{"formula": "MgHg₂S₃", "sg": "P3m1", "xc": "DFT (r2SCAN)", "minimum optical phonon frequency ω_min at the Γ point (imaginary modes negative) [cm⁻¹]": 22.81}
{"formula": "VPt₃S₈", "sg": "P2/m", "xc": "DFT (LDA)", "electronic DOS in a window of about ±0.4 eV centered on the Fermi energy [states/eV per atom]": 0.366, "spin polarization P close to the Fermi level [%]": 56.50, "highest spin moment of any atom [μ_B]": 1.115}
{"formula": "NiCu2Zn", "sg": "P4/mmm", "case": "at 6 GPa", "xc": "DFT (PBEsol)", "electronic DOS in a window of about ±0.2 eV centered on the Fermi energy [states/eV per atom]": 0.271, "average electron speed at the Fermi level [10⁵ m/s]": 6.487, "isotropically averaged Drude plasma energy [eV]": 6.009, "intraband plasma energy for polarisation parallel to the basal plane [eV]": 6.623, "ωp ∥ c [eV]": 4.537, "orientation-averaged ρλ product [10⁻¹⁶ Ω m²]": 11.04}
{"formula": "AgGaTe₂", "sg": "I4̄2d", "experiment": "density 5.96 g/cm³ (chalcopyrite), a = 6.288, c = 11.949 Å (chalcopyrite)", "xc": "DFT (r2SCAN)", "volumetric mass density [g/cm3]": 5.860, "mean distance to the closest neighbouring atom [angstrom]": 2.679, "a [angstrom]": 6.357, "lattice constant c [angstrom]": 12.14, "avg. NN distance at the Te site (4 neighbors) [angstrom]": 2.714}
{"formula": "Ta4VN5", "sg": "P-6m2", "case": "+0.8% biaxial strain in the (0001) plane", "xc": "WC", "electronic DOS in a window of about ±0.2 eV centered on the Fermi energy [states/eV per atom]": 0.076}
{"formula": "YInP₂", "sg": "P4/mmm", "xc": "rVV10", "Debye temperature from elastic constants [K]": 327.7}
{"formula": "HgS", "sg": "P6₃mc", "case": "-0.5% biaxial strain in the (10-10) plane", "experiment": "unstrained HgS (F-43m): volume 25.05 Å³/atom (diffraction)", "xc": "Stillinger-Weber (force field)", "cell volume per atom [Å³/atom]": 25}
{"formula": "WRe", "sg": "Cmmm", "case": "-2% biaxial strain in the (100) plane", "xc": "SevenNet-l3i5 (machine-learned potential)", "energy relative to the unstrained structure [meV/atom]": 7.195, "avg. in-plane stress (+ = tension) [GPa]": -3.441}
{"formula": "2H-WSe₂", "sg": "P6₃/mmc", "case": "-1.2% biaxial strain in the (0001) plane", "xc": "r2SCAN+rVV10", "energy relative to the unstrained structure [meV/atom]": 4.658, "avg. in-plane stress (+ = tension) [GPa]": -3.026}
{"formula": "Rh₂Co₃Cu₃Al₈", "sg": "Pmm2", "xc": "PET-OMat-S (machine-learned potential)", "modulus of rigidity (Hill average) [GPa]": 75.28, "Young's modulus (Voigt–Reuss–Hill average) [GPa]": 193.5, "Poisson's ratio (Hill)": 0.285, "polycrystalline longitudinal sound velocity [km/s]": 6.238, "S-wave velocity of the polycrystalline material [km/s]": 3.419, "Debye temperature from elastic constants [K]": 486.2}
{"formula": "RuCoAl₂", "sg": "P4/mmm", "xc": "DFT (r2SCAN)", "electronic DOS in a window of about ±0.2 eV centered on the Fermi energy [states/eV per atom]": 0.467, "average electron speed at the Fermi level [10⁵ m/s]": 4.574}
{"formula": "In₄SbAs₃", "sg": "P4̄3m", "xc": "DFT (PBEsol)", "cell volume per atom [Å³/atom]": 30}
{"formula": "WTiSi₂", "sg": "Pmm2", "case": "+2% biaxial strain in the (001) plane", "xc": "DFT (r2SCAN)", "maximum first-shell bond length around titanium [angstrom]": 3.128, "strain perpendicular to the (001) plane [%]": -2.043}
{"formula": "h-MgO", "experiment": "MgO (Fm-3m): band gap 7.77 eV (reflectance)", "xc": "hybrid DFT (HSE06)", "computed VBM–CBM gap [eV]": 4.8}
{"formula": "InAlPAs", "sg": "P3m1", "xc": "GFN1-xTB (tight binding)", "remark": "without LO-TO splitting", "highest optical phonon frequency at Γ [cm⁻¹]": 409}
{"formula": "Pb₂Sn₂S₂TeSe", "sg": "Pmm2", "case": "+2% biaxial strain in the (001) plane", "xc": "PET-MAD-S 1.6 (machine-learned potential)", "cell volume per atom [Å³/atom]": 30}
{"formula": "Be₂YN₂Cl", "sg": "P6̄m2", "case": "+1.6% biaxial strain in the (0001) plane, other dimensions held", "xc": "GW (G₀W₀@PBE)", "computed smallest direct gap [eV]": 3.229}
{"formula": "cubic LaCoO₃", "case": "at 10 GPa", "experiment": "LaCoO3 (phase not stated): saturation moment per atom 0.14 μB (epitaxial film under tensile strain)", "xc": "HSEsol", "remark": "doubtful", "magnetic moment [μ_B/atom]": 0.0}
{"formula": "rock-salt InN", "case": "+0.75% uniaxial strain along [001]", "experiment": "unstrained InN (P63mc): volume 15.39 Å³/atom (diffraction)", "xc": "DFT (r2SCAN)", "cell volume per atom [Å³/atom]": 13}
{"formula": "TiMo₃Se₃Te₅", "sg": "P3m1", "xc": "DFT (LDA)", "remark": "doubtful: it includes the strain energy of another functional's geometry", "ΔEf [eV atom⁻¹]": -0.5}
{"formula": "NbW₃Se₈", "sg": "P6̄m2", "xc": "r2SCAN+rVV10", "a [angstrom]": 3.339, "lattice constant c [angstrom]": 26.13, "volumetric mass density [g/cm3]": 8.399, "mean distance to the closest neighbouring atom [angstrom]": 2.547, "distance from selenium to the closest atom in its first coordination shell [angstrom]": 2.538, "maximum first-shell bond length around selenium [angstrom]": 2.574}
{"formula": "CaCdZnTe3", "sg": "P3m1", "xc": "RPBE+D3", "remark": "doubtful: it includes the strain energy of another functional's geometry", "ΔEf [eV atom⁻¹]": -0.7}
{"formula": "Fe₃Ni₃AsP₂", "sg": "Pm", "xc": "MACE-MPA-0 (machine-learned potential)", "bulk modulus K [GPa]": 164}
{"formula": "AuSbTe₂", "sg": "P3m1", "xc": "SevenNet-0 (machine-learned potential)", "single-crystal elastic constant C44 [GPa]": 0.81}